Computed values

## Ba3CaNb2O9 in P-3m1
r2SCANh results
remark: without LO-TO splitting
highest phonon wavenumber at q = 0 (without LO–TO splitting): 833 cm-1
experiment: highest zone-centre phonon = 820.5 cm⁻¹ (powder, 295 K, Raman)

## HfOS in #198
r2SCANh results
remark: without LO-TO splitting
highest phonon wavenumber at q = 0 (without LO–TO splitting): 604 cm-1

## holmium silver telluride HoAgTe$_2$ in #113
HSEsol results
remark: without LO-TO splitting
highest phonon wavenumber at q = 0 (without LO–TO splitting): 155 cm-1

## lithium tantalum oxide Li$_8$TaO$_6$ in #2
r²SCAN results
remark: without LO-TO splitting
highest phonon wavenumber at q = 0 (without LO–TO splitting): 697 cm-1

## AlB$_6$O$_{18}$Sr$_6$Y in #148
r2SCANh results
remark: without LO-TO splitting
highest phonon wavenumber at q = 0 (without LO–TO splitting): 1357 cm-1

## MgGa2SiN4 in I-42m
r2SCAN+rVV10 results
remark: without LO-TO splitting
highest phonon wavenumber at q = 0 (without LO–TO splitting): 812 cm-1

## sinhalite (AlBMgO$_4$)
r²SCAN results
remark: without LO-TO splitting
highest phonon wavenumber at q = 0 (without LO–TO splitting): 1499 cm-1

## CuPt-ordered GaAs$_{0.5}$P$_{0.5}$
HSE06+D3 results
remark: without LO-TO splitting
highest phonon wavenumber at q = 0 (without LO–TO splitting): 375 cm-1

## CaFe2O4-type BaGd$_2$O$_4$
r²SCAN results
remark: without LO-TO splitting
highest phonon wavenumber at q = 0 (without LO–TO splitting): 562 cm-1

## monoclinic Dy$_2$O$_3$ in #12
r2SCAN0 results
remark: without LO-TO splitting
highest phonon wavenumber at q = 0 (without LO–TO splitting): 639 cm-1
experiment: Dy2O3 (Ia-3): highest zone-centre phonon = 589 cm⁻¹ (powder, Raman)

## ordered ZnGe$_{0.5}$Si$_{0.5}$N$_2$ in #4
r²SCAN results
remark: without LO-TO splitting
highest phonon wavenumber at q = 0 (without LO–TO splitting): 899 cm-1

## rh-In$_2$O$_3$
r2SCANh results
remark: without LO-TO splitting
highest phonon wavenumber at q = 0 (without LO–TO splitting): 626 cm-1
experiment: highest zone-centre phonon = 590 cm⁻¹ (the highest Raman-active mode, of Eg symmetry, at room temperature, by Raman scattering, on a powder)